{"formula": "Janus SnSSe", "sg": "P3m1, #156", "xc": "PBE+D3(BJ)", "Hill shear modulus [GPa]": 21.49, "E_Hill [GPa]": 53.66, "elastic tensor component C11 [GPa]": 113.8, "elastic tensor component C12 [GPa]": 31.00, "elastic tensor component C13 [GPa]": 16.18}
{"formula": "KO3Br", "sg": "R3m, #160", "case": "under biaxial strain of +2.4% in the (0001) plane", "xc": "HSE06 hybrid DFT", "remark": "doubtful: the step to a band edge, which was taken from another method's bands, may not hold here", "calculated direct band gap [eV]": 5.310}
{"formula": "Mg3Bi2", "sg": "C2/m", "xc": "DFT (PBEsol)", "Hill shear modulus [GPa]": 15.58, "E_Hill [GPa]": 41.37, "Poisson's ratio (Voigt–Reuss–Hill average)": 0.328, "polycrystalline P-wave velocity [km s⁻¹]": 3.203, "transverse acoustic velocity v_T in polycrystalline form [km s⁻¹]": 1.622, "Debye characteristic temperature from elastic data [K]": 179.3, "lab value": "Mg3Bi2 (P-3m1): shear modulus = 13.4 GPa (resonant ultrasound spectroscopy), Young's modulus = 36 GPa (by resonant ultrasound spectroscopy), longitudinal speed of sound = 3.12 km/s (polycrystal, resonant ultrasound spectroscopy), transverse speed of sound = 1.52 km/s, Debye temperature = 175 K (single crystal, calorimetric, T^3 term of low-temperature heat capacity)"}
{"formula": "C", "sg": "R-3m, #166", "xc": "DFT-LDA", "mean atomic volume [Å^3/atom]": 8.9, "lab value": "C (Fd-3m): volume = 5.67 Å³/atom (283 K, diffraction)"}
{"formula": "PbGe", "sg": "F-43m, #216", "xc": "DFT (PBEsol)", "theoretical density [g cm⁻³]": 7.362, "average nearest-neighbor distance [angstrom]": 2.737, "lattice parameter a [angstrom]": 6.320, "mean distance between the lead site and the 4 closest atoms [angstrom]": 2.737}
{"formula": "rock salt TiC", "case": "uniaxial [111] strain of -1%", "xc": "DFT (PBEsol)", "mean atomic volume [Å^3/atom]": 9.8, "lab value": "unstrained TiC (Fm-3m): volume = 10.13 Å³/atom (diffraction)"}
{"formula": "β-PbO2", "sg": "P42/mnm, #136", "xc": "r2SCAN meta-GGA", "formation enthalpy [eV per atom]": -1.00, "lab value": "formation enthalpy = -276.65 kJ/mol, or -0.95576 eV/atom (298 K)"}
{"formula": "MgZnSe2", "sg": "R-3m", "xc": "DFT (PBEsol)", "B_0 [GPa]": 73}
{"formula": "SrCdSi", "sg": "P-6m2, #187", "xc": "PBE+D3(BJ)", "mean atomic volume [Å^3/atom]": 26.2}
{"formula": "AlB2-type ScB2", "case": "(10-10) biaxial strain, ε_∥ = +1.6%, ε_⊥ = 0", "xc": "DFT (PBEsol)", "DOS within ~0.2 eV of E_F [states/eV per atom]": 0.316, "⟨v_F⟩ [10⁵ m/s]": 5.977, "directionally averaged bare plasma frequency [eV]": 5.573, "direction-averaged ρλ [10⁻¹⁶ Ω m²]": 9.848, "ΔE vs. the undeformed cell [meV per atom]": 7.942, "average in-plane stress (tensile positive) [GPa]": 7.799}
{"formula": "cubic Na3SbSe4", "case": "under biaxial strain of +1.5% in the (001) plane", "xc": "PET-OMat-S (machine-learned potential)", "mean atomic volume [Å^3/atom]": 27.5, "lab value": "unstrained Na3SbSe4 (I-43m): volume = 26.38 Å³/atom (diffraction)"}
{"formula": "wurtzite AlN", "sg": "P63mc, #186", "case": "uniaxial [11-20] strain of -1.5%", "xc": "PBEsol on HSE06 bands with spin–orbit coupling", "electron mobility averaged over all directions at room temperature [cm² V⁻¹ s⁻¹]": 808.6, "longitudinal electron mobility (parallel to stress, 300 K) [cm² V⁻¹ s⁻¹]": 903.8, "average μ_e perpendicular to the stress direction at room temperature [cm² V⁻¹ s⁻¹]": 761.1, "directionally averaged hole mobility at room temperature [cm² V⁻¹ s⁻¹]": 56.34, "μ_h along the stress axis at room temperature [cm² V⁻¹ s⁻¹]": 22.05, "mean hole mobility transverse to the applied stress at room temperature [cm² V⁻¹ s⁻¹]": 73.49, "lab value": "unstrained AlN (P63mc): electron mobility = 426 cm²/(V s); unstrained AlN (wurtzite, P63mc): hole mobility = 14 cm²/(V s) (highest value)"}
{"formula": "CdSe", "sg": "P63/mmc", "xc": "r2SCAN meta-GGA", "mean atomic volume [Å^3/atom]": 23.3, "lab value": "CdSe (P63mc): volume = 28.05 Å³/atom (diffraction)"}
{"formula": "loellingite FeAs2", "xc": "PET-OMAD-S (machine-learned potential)", "Hill shear modulus [GPa]": 92.63, "E_Hill [GPa]": 228.3, "Poisson's ratio (Voigt–Reuss–Hill average)": 0.233, "polycrystalline P-wave velocity [km s⁻¹]": 5.872, "transverse acoustic velocity v_T in polycrystalline form [km s⁻¹]": 3.466, "Debye characteristic temperature from elastic data [K]": 466.1, "lab value": "Debye temperature = 510 K (single crystal, calorimetric, specific heat)"}
{"formula": "rock salt BaTe", "case": "uniaxial [110] strain of +0.75%", "xc": "PBE+D3(BJ)", "harmonic average of the effective mass of holes over crystal directions [m0]": 0.387, "ΔE vs. the undeformed cell [meV per atom]": 0.233, "uniaxial stress (tension positive) [GPa]": 0.254}
{"formula": "rock-salt SrTe", "sg": "Fm-3m", "xc": "PBE0@PBE", "calculated direct band gap [eV]": 3.931, "lab value": "smallest direct gap = 3.6 eV (optical spectroscopy)"}
{"formula": "A15 V3Si", "sg": "Pm-3n", "case": "at 9 GPa", "xc": "DFT (PBE)", "calculated band gap [eV]": 0.00, "lab value": "V3Si (Pm-3n) at ambient pressure: band gap = 0 eV (a metal, no gap)"}
{"formula": "AlBN2", "sg": "R3m", "xc": "DFT (PBEsol)", "remark": "without LO-TO splitting", "highest optical phonon frequency at Γ [cm^-1]": 1024}
{"formula": "D022 TiAl3", "sg": "I4/mmm, #139", "case": "uniaxial [001] strain of +0.8%", "xc": "r2SCAN meta-GGA", "ρλ figure of merit for basal-plane transport [10⁻¹⁶ Ω m²]": 13.79, "ρλ figure of merit for c-axis transport [10⁻¹⁶ Ω m²]": 15.50, "ΔE vs. the undeformed cell [meV per atom]": 0.721, "uniaxial stress (tension positive) [GPa]": 1.794}
{"formula": "rock salt KBr", "xc": "DFT-LDA", "Hill shear modulus [GPa]": 9.74, "E_Hill [GPa]": 25.23, "elastic tensor component C11 [GPa]": 50.98, "elastic tensor component C12 [GPa]": 5.31, "elastic tensor component C44 [GPa]": 5.04, "lab value": "shear modulus = 7.85 GPa, Young's modulus = 26.9 GPa (cubic, single crystal), C11 = 34.6 GPa (rock-salt, single crystal, 293 K), C12 = 5.8 GPa (adiabatic), C44 = 5.1 GPa (NaCl structure, 298 K, adiabatic)"}
{"formula": "3C-SiC", "sg": "F-43m, #216", "case": "uniaxial [110] strain of -0.8%", "xc": "PBE0", "calculated direct band gap [eV]": 6.633, "lab value": "unstrained SiC (cubic, F-43m): smallest direct gap = 6.0 eV (300 K)"}
{"formula": "B2NP", "sg": "P-4m2", "case": "-0.5% uniaxial strain along [001]", "xc": "GFN1-xTB (tight binding)", "ΔE vs. the undeformed cell [meV per atom]": 0.270, "uniaxial stress (tension positive) [GPa]": -1.952}
{"formula": "InBP2", "sg": "R3m, #160", "xc": "DFT (PBEsol)", "remark": "without LO-TO splitting", "highest optical phonon frequency at Γ [cm^-1]": 719}
{"formula": "1T-LiTiS2", "sg": "P-3m1, #164", "xc": "WC", "mean atomic volume [Å^3/atom]": 15.5, "lab value": "volume = 16.03 Å³/atom (diffraction)"}